Compound	Symmetry	System	Theory	Remark	Result	observed
RuCuAl	Fmmm	+0.8% axial strain in the [001] direction	GGA-PBEsol	-	a-axis length 4.627 Å; cell parameter along the b axis 7.625 Å; cell parameter along the c axis 9.033 Å; crystallographic density Dx 7.987 g/cm3; ⟨dNN⟩ 2.365 Å; minimum first-shell distance around Ru 2.344 Å	-
alpha-PbO2-type tin dioxide	-	biaxially strained by +2% in the (010) plane	GGA-PBEsol	-	mean atomic volume 12.2 Å³ per atom	unstrained SnO2 (P42/mnm): volume = 11.91 Å³/atom (diffraction)
Sc2AlN3	P-3m1	+3% axial strain in the [1-100] direction	DFT-LDA	-	calculated band gap 0.26 eV	-
Nb4TiCN4	R3m	pressurized to 2.5 GPa	r2SCAN+D3(BJ)-ATM	-	mean atomic volume 10.5 Å³ per atom	-
SrCdPF	P4/nmm	on the lattice of BaCdPF	GLLB-SC	-	calculated lowest direct bandgap 2.197 eV	-
TaWO4	P-421m	-3% axial strain in the [100] direction	r²SCAN	-	mean atomic volume 11.4 Å³ per atom	-
AlSn	P-6m2	-4.5% axial strain in the [0001] direction	PET-OMAD-S (machine-learned potential)	without LO-TO splitting	top zone-centre optical mode 235 cm-1	-
Ba3V3C2O12	P-62m	-	PBE+U	-	a-axis length 9.028 Å; cell parameter along the c axis 3.847 Å	-
HfTi3S4O4	Cmmm	-	r2SCAN+rVV10	doubtful: it includes the strain energy of another functional's geometry	formation energy -2.37 eV/atom	-
LuGaAl2O6	R3	biaxially strained by +1.2% in the (10-10) plane	GGA-PBE	-	cell parameter along the c axis 13.95 Å; crystallographic density Dx 6.324 g/cm3; ⟨dNN⟩ 1.934 Å; minimum first-shell distance around Al 1.870 Å; longest center-to-vertex distance in the Al coordination polyhedron 2.052 Å; strain perpendicular to the (10-10) plane -0.862 %	-
RbInH4	I-4m2	-	GGA-PBEsol	-	elastic constant C33 15.69 GPa; elastic constant C44 0.71 GPa	-
Fe3CoPt8	P2/m	-	r²SCAN	not the ground state; doubtful: it includes the strain energy of another functional's geometry	formation energy -0.27 eV/atom	-
GeAs2STe3	Imm2	pressurized to 1 GPa	GGA-PBE	-	mean atomic volume 27.1 Å³ per atom	-
SnGeSi	P3m1	-3% uniaxial strain along [11-20]	PBE+D3(BJ)	-	average DOS within approximately ±0.2 eV of the Fermi level 0.049 states/eV per atom; energy difference ΔE with respect to the unstrained lattice 6.987 meV atom⁻¹; uniaxial normal stress (compression negative) -2.886 GPa	-
ordered In0.75Ga0.25Se	I-42m	uniaxial strain ∥ [001]: +1.5%, transverse dimensions constant	GGA-PBEsol	-	energy difference ΔE with respect to the unstrained lattice 1.348 meV atom⁻¹; uniaxial normal stress (compression negative) 1.173 GPa	-
Cs2LiVS4	Fddd	-	GGA-PBE	doubtful: it includes the strain energy of another functional's geometry	formation energy -1.24 eV/atom	-
ordered Ta1.5Nb0.5O5	Pm	+0.5% axial strain in the [001] direction	HSE06@PBE	-	calculated band gap 3.73 eV	-
AuCuO	Cmme	-	GGA-PBEsol	-	K0 121 GPa	-
Sn3ZrS4Se4	P-3m1	-	PET-OMAD-S+D3(BJ) (machine-learned potential)	-	formation energy -0.74 eV/atom	-
HfSiN2O	P21	in the GeSiN2O lattice	LDA+U	-	direction-averaged hole mass mh (harmonic mean) 1.422 m_0	-
TaNbS5	Pm	-	r²SCAN	-	mean atomic volume 24.6 Å³ per atom	-
Li2TaNbO6	P4/m	-	GGA-PBE	-	electron effective mass m* 0.45 m_0	-
TiTaCoAl3	Amm2	biaxially strained by +2.25% in the (010) plane	rSCAN	-	average DOS within approximately ±0.2 eV of the Fermi level 0.441 states/eV per atom	-
Ta3Nb3C2As4	P-3m1	-	DFT-LDA	doubtful: it includes the strain energy of another functional's geometry	formation energy -0.32 eV/atom	-